According to GGA-PBE, BaZrO<sub>2</sub>Se (space group P4/mmm) has a bulk modulus B of 98 GPa.
At the PET-OMAD-S (machine-learned potential) level, WC-type HfN shows a bulk modulus B of 247 GPa. Experiment gives HfN (rock salt, Fm-3m) a bulk modulus of 306 GPa (from single-crystal elastic constants).
At the GGA-PBE level, NbSiO<sub>4</sub> (space group Cmmm) shows a bulk modulus B of 260 GPa.
According to GGA-PBEsol, Sn<sub>4</sub>SSe<sub>2</sub>Te (space group Pmmm) has a bulk modulus B of 55 GPa.
According to MACE-MPA-0 (machine-learned potential), HgMgS<sub>2</sub> (space group P3m1) has a bulk modulus B of 51 GPa.
At the MACE-MPA-0 (machine-learned potential) level, PtAu2NiSi4 (space group Pm) shows a bulk modulus B of 94 GPa.
According to CHGNet 0.3.0 (machine-learned potential), rutile MnF<sub>2</sub> has a bulk modulus B of 61 GPa. When it is measured, the bulk modulus is 87.99 GPa (rutile, 298 K, adiabatic, Hill average from single-crystal elastic constants, resonance).
According to EAM (force field), Co2CuAg (space group P3m1) has a bulk modulus B of 137 GPa.
At the MACE-MPA-0 (machine-learned potential) level, Mo<sub>2</sub>WN<sub>3</sub> (space group Cmc2<sub>1</sub>) shows a bulk modulus B of 431 GPa.
According to GGA-PBEsol, NaCl-type HfC has a bulk modulus B of 254 GPa. As measured, it has a bulk modulus of 241 GPa (298 K).
According to PET-OMat-S (machine-learned potential), Ga<sub>4</sub>P<sub>2</sub>AsSb (space group Amm2) has a bulk modulus B of 59 GPa.
According to r²SCAN, In2PAs (space group P3m1) has a bulk modulus B of 62 GPa.
According to rigid-ion Morse (force field), BaCaTi<sub>2</sub>O<sub>6</sub> (space group P4mm) (remark: doubtful) has a bulk modulus B of 168 GPa.
According to GGA-PBE, fcc Au has a bulk modulus B of 141 GPa. Measurements on it find a bulk modulus of 166 GPa (298 K).
At the SevenNet-0 (machine-learned potential) level, RbAgF<sub>3</sub> (space group Pm-3m) (I4/mcm before relaxation) shows a bulk modulus B of 42 GPa.
According to GGA-PBEsol, InBi (space group P4/nmm) has a bulk modulus B of 41 GPa.
At the rev-vdW-DF2 level, ε-GaTe shows a bulk modulus B of 25 GPa. In the lab, GaTe (C2/m) shows a bulk modulus of 30 GPa (lattice constants under pressure).
At the PET-OMAD-S (machine-learned potential) level, MgAg<sub>6</sub>Zn (space group P4/mmm) shows a bulk modulus B of 100 GPa.
According to PET-OMAD-S (machine-learned potential), Li<sub>2</sub>TaNbO<sub>6</sub> (space group P4/m) has a bulk modulus B of 150 GPa.
At the EAM (force field) level, Fe<sub>7</sub>Co<sub>5</sub>Ni<sub>2</sub> (space group P2/m) shows a bulk modulus B of 170 GPa.
According to PET-OMAD-S (machine-learned potential), marcasite-type RuP<sub>2</sub> has a bulk modulus B of 181 GPa.
According to SevenNet-l3i5+D3(BJ) (machine-learned potential), In<sub>3</sub>AlAs<sub>4</sub> (space group P3m1) has a bulk modulus B of 57 GPa.
At the optB88-vdW level, LiInSe<sub>2</sub> (space group P-4m2) shows a bulk modulus B of 35 GPa.
According to r²SCAN, Ge<sub>5</sub>Sn<sub>7</sub> (space group P3m1) has a bulk modulus B of 51 GPa.
At the LDA level, 1T-SnSe<sub>2</sub> (space group P-3m1) shows a bulk modulus B of 44 GPa.
At the GGA-PBEsol level, Cd2SeTe (space group R-3m) shows a bulk modulus B of 63 GPa.
At the GGA-PBE level, Hg5S2Se3 (space group I-4m2) shows a bulk modulus B of 45 GPa.
At the MACE-MPA-0 (machine-learned potential) level, Fe<sub>6</sub>PtPd<sub>5</sub> (space group P4/mmm) shows a bulk modulus B of 173 GPa.
According to GFN1-xTB (tight binding), InGaAlP<sub>3</sub> (space group C222<sub>1</sub>) has a bulk modulus B of 72 GPa.
At the PET-OMAD-S (machine-learned potential) level, HfVSiGe (space group Cm) shows a bulk modulus B of 135 GPa.
At the r²SCAN level, NbWAl6 (space group Cmmm) shows a bulk modulus B of 149 GPa.
According to PET-OMat-S (machine-learned potential), ZrV<sub>2</sub>TaSi<sub>8</sub> (space group C222) has a bulk modulus B of 160 GPa.